First-principles data

| crystal | space group | system | method | remark | highest Γ-point phonon frequency [cm⁻¹] | measured |
|---|---|---|---|---|---|---|
| HfNbMo2 | P2/m | - | PBEsol | without LO-TO splitting | 230 | - |
| MoNi | P4/mmm | +1.6% equibiaxial strain in (001), other strain components zero | r2SCAN | without LO-TO splitting | 221 | - |
| MgCd4O5 | R3m | - | MACE-MPA-0 (machine-learned potential) | without LO-TO splitting | 535 | - |
| Ba4TiSnO8 | C2/m | - | SevenNet-0 (machine-learned potential) | without LO-TO splitting | 634 | - |
| Zn2Sc3AlO8 | R-3m | - | SevenNet-0 (machine-learned potential) | without LO-TO splitting | 629 | - |
| AgZrS2 | R3m | - | PET-OMat-S (machine-learned potential) | without LO-TO splitting | 304 | - |
| PbZnTe2 | P3m1 | - | optB88-vdW | without LO-TO splitting | 189 | - |
| GaAl2Sb3 | I-4m2 | - | PBEsol | without LO-TO splitting | 334 | - |
| rock salt HfC | Fm-3m | +2.25% shear, axes [001] and [110] | PET-MAD-S 1.6 (machine-learned potential) | without LO-TO splitting | 419 | - |
| In2SeS | P-6m2 | - | PET-OMat-S+D3(BJ) (machine-learned potential) | without LO-TO splitting | 269 | - |
| HfZr2TiO8 | C222 | +1.6% uniaxial strain along [001], other dimensions held | PBEsol | without LO-TO splitting | 787 | - |
| Ge9Si | R3m | - | MACE-MPA-0 (machine-learned potential) | without LO-TO splitting | 345 | - |
| TiGe | Fm-3m | in the ZrGe lattice | PET-MAD-S 1.6 (machine-learned potential) | without LO-TO splitting | 219 | - |
| TiSnS4 | P3m1 | - | SevenNet-0+D3(BJ) (machine-learned potential) | without LO-TO splitting | 340 | - |
| CaGaSiH | P3m1 | in the CaGaGeH lattice | LDA | without LO-TO splitting | 1175 | - |
| KLuS2 | R-3m | -3% (10-10) biaxial strain | r2SCAN | without LO-TO splitting | 297 | unstrained KLuS2 (R-3m): highest zone-centre phonon 287 cm⁻¹ (single crystal, 300 K, Raman) |
| BaZrS3 | P6_3/mmc | - | PBEsol | without LO-TO splitting | 372 | - |
| zinc blende GaN | - | - | PBEsol | without LO-TO splitting | 534 | highest zone-centre phonon 552 cm⁻¹ |
| AlB3As4 | P-43m | - | PET-OMat-S (machine-learned potential) | without LO-TO splitting | 622 | - |
| YCuTe2 | P3m1 | -1.2% (10-10) biaxial strain | PBEsol | without LO-TO splitting | 187 | - |
| cubic perovskite CsPbF3 | - | - | PBE | without LO-TO splitting | 129 | - |
| BiAsO4 | Cmmm | - | SevenNet-l3i5 (machine-learned potential) | without LO-TO splitting | 649 | - |
| Ru2Co3Ni5 | P-6m2 | - | SevenNet-0 (machine-learned potential) | without LO-TO splitting | 310 | - |
| CdI2-type SnSe2 | - | -2% (0001) biaxial strain | MACE-MPA-0+D3(BJ) (machine-learned potential) | without LO-TO splitting | 221 | - |
| Lu | P6_3/mmc | - | PBEsol | without LO-TO splitting | 128 | - |
| Mn6IrNiN2 | P4/mmm | - | MACE-MPA-0 (machine-learned potential) | without LO-TO splitting | 622 | - |
| Al3PAsSb | P3m1 | +2.25% shear, axes [0001] and [11-20] | r2SCAN | without LO-TO splitting | 433 | - |
| SnGeSeTe | R3m | +1% strain applied along the [0001] axis | MACE-MPA-0 (machine-learned potential) | without LO-TO splitting | 170 | - |
| θ-Al2O3 | C2/m | +1.12% shear, axes [001] and [010] | rigid-ion Morse (force field) | without LO-TO splitting | 933 | unstrained Al2O3 (corundum, R-3c): highest zone-centre phonon 751 cm⁻¹ (ceramic, Raman backscattering) |
| hcp Co | P6_3/mmc | +3.6% (0001) biaxial strain | SevenNet-0 (machine-learned potential) | without LO-TO splitting | 277 | - |
| Fe3Ni3O8 | Imm2 | - | MACE-MPA-0 (machine-learned potential) | without LO-TO splitting | 609 | - |
| WSeTe | - | sheet | PET-OMat-S (machine-learned potential) | without LO-TO splitting | 276 | - |